First-principles data

According to rVV10, a 2D sheet of SrH2S2 (2L, parallel, top-layer H over bottom-layer Sr) has a CBM depth below vacuum of 1.78 eV. At the WC level, Ta2NbMo3 (C2/m) shows a mean density of states in a window of roughly ±0.4 eV centred on E_F of 0.713 states/eV per atom. According to PET-OMat-S (machine-learned potential), SrMg2SnGe (I4mm) (1 + 1 superlattice) has a compression modulus of 40 GPa. According to PBEsol, Co2Ir2Rh (P4/m) (periodic 1/1 multilayer) has a mean density of states in a window of roughly ±0.4 eV centred on E_F of 1.381 states/eV per atom, a spin polarization around the Fermi energy of -1.44 % and a largest on-site spin moment of 1.077 μ_B. At the LDA level, CaIrO3-type MgSiO3 (remark: doubtful: it includes the strain energy of another functional's geometry) shows a heat of formation of -3.17 eV/atom. Measurements on MgSiO3 (enstatite, Pbca) find a formation enthalpy of -1546.8 kJ/mol, or -3.2063 eV/atom (298 K). At the PBEsol level, V2MnAl (P4_2/mmc) shows a calculated band gap of 0.00 eV. At the r²SCAN level, LaFeC2 (Cc) (remark: doubtful) shows a heat of formation of -0.24 eV/atom. According to MACE-MPA-0 (machine-learned potential), PdNi2 (P-3m1) has a mean atomic volume of 12.6 A^3/atom. According to r²SCAN, La4MgAgPb2 (P4/nmm) (periodic 2/2 multilayer) has a mean atomic volume of 30.8 A^3/atom. At the PBEsol+SOC level, U2CuNiP4 (P-4m2) (1 + 1 superlattice) shows a magnetization M of 0.32 μ_B/atom. At the optB86b-vdW level, Cr6CuPt (Pm-3) (periodic 1/1 multilayer) shows a mean density of states in a window of roughly ±0.4 eV centred on E_F of 1.232 states/eV per atom. According to r²SCAN, PtAlIn (P4/mmm) (periodic 2/2 multilayer) has a compression modulus of 123 GPa. According to HISS, CsNiS2 (R-3m) has a calculated band gap of 0.00 eV. At the PET-OMAD-S (machine-learned potential) level, CsRbMgCdSb2 (Pm) (periodic 2/2 multilayer) shows a mean atomic volume of 34.2 A^3/atom. At the PBEsol level, FrCsPtH2 (I4mm) (periodic 1/1 multilayer) shows a mean atomic volume of 25.4 A^3/atom. At the r2SCAN0 level, Ba2ZrTiO6 (Cmcm) (2 + 2 superlattice) shows a calculated band gap of 4.90 eV. Measurements on Ba2ZrTiO6 (alloy, Pm-3m) find a band gap of 3.3 eV (diffuse reflectance). According to PBEsol, Mn2FePb3 (Cmmm) has a magnetization M of 1.07 μ_B/atom. At the r²SCAN level, CdZn5Se3S3 (R3) (periodic 2/2 multilayer) shows a mean atomic volume of 22.0 A^3/atom. At the LDA level, Cd2TaN3 (Cmc21) shows a directionally averaged hole effective mass (harmonic mean) of 1.343 mₑ. At the r²SCAN level, Al2Te3 (I4_1md) shows a directionally averaged hole effective mass (harmonic mean) of 0.455 mₑ. According to OFR2, RhLiZnGa (Pm) (1 + 1 superlattice) has a calculated band gap of 0.00 eV. According to vdW-DF-cx, In2AlPBi2 (I-4m2) (remark: doubtful: it includes the strain energy of another functional's geometry) has a heat of formation of 0.04 eV/atom. At the PET-OMat-S (machine-learned potential) level, TaNbCr2C2 (P3m1) shows a C44 of 67.37 GPa, a largest normal-mode wavenumber at the simulation cell's Brillouin-zone center of 636.6 cm⁻¹, a polycrystalline Poisson's ratio ν (Hill average) of 0.309, a v_L (polycrystal) of 6.212 km s⁻¹, a transverse sound velocity v_t of the polycrystalline aggregate of 3.266 km s⁻¹ and a θ_D^el of 475.0 K. At the PET-OMat-S (machine-learned potential) level, Pd3Al (Pm-3m) shows a heat of formation of -0.62 eV/atom.